Computed values

At the r²SCAN level, SnHfO3 (space group P2_1/m) shows a ⟨d⟩ from the Sn site to its 4 NNs of 2.242 angstrom.

According to PBEsol, ZrNbIn (space group I4mm) has a formation energy from the elements of -0.08 eV atom⁻¹.

According to SOGGA, TiReSeTe3 (space group P3m1) has a calculated VBM–CBM gap of 0.00 eV.

According to HSE06, TiAgSn (space group P6_3/mmc) (remark: doubtful: it includes the strain energy of another functional's geometry) has a formation energy from the elements of -0.07 eV atom⁻¹.

According to LDA, Ti4PAsBiSb (space group P2/m) has an average DOS within approximately ±0.2 eV of the Fermi level of 0.673 states/eV per atom.

At the PBEsol level, Rb2CaThS4 (space group P2/m) shows a lowest q = 0 optical phonon frequency ν_opt (minus sign if imaginary) of 62.69 cm⁻¹, a mean high-frequency relative permittivity of 4.606 and a static refractive index n(0) averaged over directions of 2.146.

According to PBEsol, CsRb2TcO4 (space group I-4) (remark: without LO-TO splitting) has a highest optical phonon frequency at Γ of 792 cm⁻¹.

At the HSE06 level, ordered Ga0.75Al0.25Sb0.25As0.75 (space group P3m1) (remark: doubtful: the gap is so narrow that the bands may be inverted) shows a directionally averaged hole effective mass (harmonic mean) of 0.148 m0.

At the r²SCAN level, TiAgZnAl (space group F-43m) shows a bulk resistivity at room temperature of 43.6 micro-ohm cm.

At the HSE06 level, Si2MoVN4 (space group P3m1) shows a calculated VBM–CBM gap of 0.00 eV.

At the LDA level, AlPO4 (space group P2_1) shows a volume per atom of 14.4 Å³ per atom. Experimentally, AlPO4 (P3221) has a volume of 12.88 Å³/atom (298 K, diffraction).

According to r2SCAN-L, CGe5Si2 (space group P3m1) has an average DOS within approximately ±0.2 eV of the Fermi level of 0.070 states/eV per atom.

At the r²SCAN level, Mg4TeO7 (space group R3) (remark: doubtful) shows an electron effective mass m* of 1.89 m0.

At the LAK level, Nb2Co (space group I4/mmm) shows a calculated VBM–CBM gap of 0.00 eV.

At the PET-MAD-S 1.6 (machine-learned potential) level, Ti3Al (space group P6_3/mmc) shows a volume per atom of 16.7 Å³ per atom. When it is measured, the volume is 16.72 Å³/atom (300 K, diffraction).

According to PBEsol, Sc5SbP4 (space group Immm) has a volume per atom of 19.3 Å³ per atom.

At the OFR2 level, In3Ge2Bi2 (space group C2/m) shows an average DOS within approximately ±0.2 eV of the Fermi level of 0.375 states/eV per atom.

At the optB86b-vdW level, theta-Al2Cu shows a formation energy from the elements of -0.16 eV atom⁻¹. When it is measured, the formation enthalpy is -40.2 kJ/mol (θ).

At the vdW-DF3-opt2 level, ordered Zn0.5Cd0.5O (space group P4/mmm) shows an average DOS within approximately ±0.4 eV of the Fermi level of 0.149 states/eV per atom and a mixing enthalpy with respect to Fm-3m ZnO and Fm-3m CdO of 106.6 meV atom⁻¹.

At the r²SCAN level, La2NiSn3 (space group Pmm2) shows a formation energy from the elements of -0.69 eV atom⁻¹.

At the r²SCAN level, InGaAlP3 (space group C222_1) shows an electron effective mass m* of 0.36 m0.

At the HSE06 level, epsilon-Ag3Sn ((001) plane strained biaxially by +1%) shows a volume per atom of 19.2 Å³ per atom. Experimentally, unstrained Ag3Sn (Pmmn) has a volume of 18.49 Å³/atom (diffraction).

At the PBEsol level, ordered Mg0.4Cd0.6S (space group R3m) shows a lowest q = 0 optical phonon frequency ν_opt (minus sign if imaginary) of 30.15 cm⁻¹, a mean high-frequency relative permittivity of 5.324, a static refractive index n(0) averaged over directions of 2.307 and a birefringence (ne − no) of -0.026.

According to Stillinger-Weber (force field), HgZnSSe (space group P63mc) has a lowest q = 0 optical phonon frequency ν_opt (minus sign if imaginary) of 40.18 cm⁻¹.